* C-type thulium oxide: DFT-HSE06 (remark: 4f levels left out) calculated least direct gap 5.65 eV; vs measured: band gap = 5.4 eV (optical edge)
* O₁₈Si₅Sr₆Ti (C2, monoclinic): r2SCAN+rVV10 shear modulus 42 GPa, Young's modulus 108 GPa
* AgHg₃Pd₄ (P4/mmm, tetragonal): DFT-r2SCAN energy of formation -0.21 eV/atom
* B₂MgN₂ (R-3m, rhombohedral), point defect V_N⁰, N-rich conditions: DFT-r2SCAN defect formation energy 6.02 eV